Simulation summary

LuSc3O6 (R-3m, #166) | r²SCAN | calculated min. direct gap: 4.10 eV
CoMoF7 (P21/m) | r2SCAN+U+rVV10 | maximum on-site magnetic moment: 2.58 μ_B | magnetic polarization J: 0.00 T | energy of the lowest non-ferromagnetic order relative to the ferromagnetic state: -5 meV per magnetic atom
Fe2P-type Mn2P (P-62m) | r2SCAN+rVV10 | magnetic moment: 1.4 μB/atom
Fe6Pd (C2/m, #12) | r²SCAN | maximum on-site magnetic moment: 3.00 μ_B | magnetic polarization J: 2.31 T | abs(P(E_F)): 39 % | energy of the lowest non-ferromagnetic order relative to the ferromagnetic state: 128 meV per magnetic atom
Ti2Mn2FeAl (011) surface (Cmcm, #63) | r²SCAN | surface formation energy: 2.1 J/m2
Cu2MnSnO4 (P2/m, #10) | r2SCAN+U | magnetic moment: 0.0 μB/atom
Sc2VNiOs4B2 (P4/mbm, #127) | PBEsol | rigidity modulus: 141 GPa | Young's modulus: 359 GPa
WMoS4 (Pmm2) | r2SCAN+rVV10 (remark: the crystal is unstable) | energy released on O2 uptake: 4.48 eV per molecule
Sr3Ti2TcO9 (C2/m, #12) | r2SCAN+U | E(lowest collinear) − E(spin spiral): 5.2 meV per magnetic atom | twist rate of the spin spiral: 188 ° per nm | spin-spiral wavelength λ: 19 Å | deviation from collinearity of the nearest mutually rotated spins in the spin spiral: 76 °
Sr2Bi3RuO12 (C2), gap: HSE06, wavelength: 589, thickness: 500 | r2SCAN with independent particles and HSE06's gap | polarization anisotropy of the absorption onset: 0.54 eV | absorption coefficient at 589 nm: 0.00 per μm | theoretical maximum solar cell efficiency for a film 500 nm thick: 15.1 % | high-frequency dielectric constant ε_∞ in the independent-particle approximation: 4.75
RuSe2 (P21/m, #11), no spin | r2SCAN+rVV10 | mean atomic volume: 20 Å^3/atom; vs measured: RuSe2 (Pa-3): volume 17.42 Å³/atom (diffraction)
Cs2Se2O7 (C2/c, #15) | r²SCAN | density ρ: 3.92 g/cm3 | formation energy with respect to competing phases: -27 meV atom⁻¹ | atomization energy per atom: 3.61 eV atom⁻¹
Sc8Zr3S13 (P-1, #2) | r2SCAN+rVV10 | rigidity modulus: 58 GPa | Young's modulus: 145 GPa
SnV2O5 (Pmmn, #59) | r2SCAN+U+rVV10 | density ρ: 5.03 g/cm3 | formation energy with respect to competing phases: 144 meV atom⁻¹
FeRhO2(SO4) (P21/c, #14) | r2SCAN+U+rVV10 | ΔH_f: -1.4 eV atom⁻¹
VBN2 (R3m, #160) | HSE06 | calculated energy band gap: 1.5 eV
CsZr3F13 (R-3m, #166) | HSE06 | calculated energy band gap: 8.0 eV
Lu3CdN (Pm-3m, #221) | r²SCAN | mean atomic volume: 20 Å^3/atom
BaSiBi2 (C2/c, #15) | r²SCAN | ΔH_f: -0.4 eV atom⁻¹
FeMoO3 (P-31c, #163) | r2SCAN+U | net moment per magnetic atom from an unconstrained noncollinear calculation: 0.00 μ_B
tetragonal CuCr2O4 (I41/amd, #141) | r2SCAN+U | current spin polarization P (maximized over direction): 0.00 % | largest altermagnetic band splitting: 0.00 eV | mean altermagnetic spin-splitting energy ⟨ΔE⟩: 0.000 eV | altermagnetic (AM) stabilisation energy ΔE = min(E_non-AM) − min(E_AM): -4.4 meV per magnetic atom
B3C3N2 (P-4m2) | r²SCAN | rigidity modulus: 393 GPa | Young's modulus: 876 GPa
LiFeO2 (P41212) | r2SCAN+U | mean atomic volume: 12 Å^3/atom
MgVSiO4 (Pnma, #62) | r²SCAN | mean atomic volume: 11 Å^3/atom
BaYNiO4 (P21/c, #14) | r2SCAN+U (remark: the magnetic order is undecided) | maximum on-site magnetic moment: 0.89 μ_B | magnetic polarization J: 0.11 T | energy of the lowest non-ferromagnetic order relative to the ferromagnetic state: 0.0 meV per magnetic atom
MnBe3 (P4/mmm, #123) | r²SCAN | magnetic moment: 0.0 μB/atom
CaCoCrVSe6 (C2, #5) | r²SCAN | mean atomic volume: 23 Å^3/atom
CuAuCdO (P4/nmm) | r²SCAN | magnetic moment: 0.0 μB/atom
MgCo2Si4O10F2 (C2/m, #12) | r2SCAN+U+rVV10 | ΔH_f: -2.8 eV atom⁻¹
Ca2TiReO6 (P-1), (2-10) surface | r²SCAN | surface formation energy: 1.0 J/m2
In3Al2N5 (Pna21) | r²SCAN | ΔH_f: -0.7 eV atom⁻¹
Al2Si2O7 (C2/m, #12) | r²SCAN | mean atomic volume: 10 Å^3/atom